Calculated properties

crystal, symmetry, case, experiment, method, remark, result
AlGaHfMoO8, "Cm, No. 8", -, -, PBEsol, -, volume 12.2 Å3/atom
AlB5GaInN8, "Pm, No. 6", -0.75% biaxial strain parallel to (001), -, GLLB-SC, -, CBM effective mass 0.74 mₑ
TaNbAsSb, Imm2, at 7.5 GPa, -, PBE, -, a-axis length 3.593 Å; unit-cell edge length b 3.504 Å; c 11.82 Å; mass per unit volume 10.51 g/cm³; ⟨d_NN⟩ 2.636 Å; Sb-site bond length averaged over the 6 nearest neighbours 2.740 Å
NiPdZn2, "Pmmm, No. 47", sheared by +3.6% between the [100] and [001] axes, -, optB86b-vdW, -, theoretical bandgap energy 0.00 eV
NbSe4W, "P-6m2, No. 187", +3.6% biaxial strain parallel to (0001), -, PBE+D3(BJ), -, volume 21.6 Å3/atom
CsOSeTi, "Pmm2, No. 25", -, -, PW91+U, -, net spin moment 0.25 μB per atom
In2GaAsSb2, P3m1, -, -, r2SCAN, -, volume 30.9 Å3/atom
strontium hafnate, "P4/mbm, No. 127", -4.5% biaxial strain parallel to (110), -, PBEsol, -, volume 12.7 Å3/atom
rutile-type zirconium dioxide, -, -, "ZrO2 (monoclinic, P21/c): smallest direct gap = 5.3 eV (electron energy loss spectroscopy)", PBE0@PBE, -, theoretical min. direct gap 6.381 eV
CdMgO4Zn2, "Amm2, No. 38", +1.5% strain applied along the [010] axis, -, PBE, -, CBM effective mass 0.18 mₑ
B7N8Sb, "Cm, No. 8", +0.75% strain applied along the [010] axis, -, GFN1-xTB (tight binding), -, strain energy 1.234 meV atom⁻¹; axial stress under uniaxial loading (tensile positive) 4.795 GPa
diantimony tetroxide, "I4_1/amd, No. 141", -, "Sb2O4 (phase not stated): formation enthalpy = -213 kcal/mol, or -1.54 eV/atom (298 K)", PBEsol, doubtful, formation enthalpy -1.17 eV/atom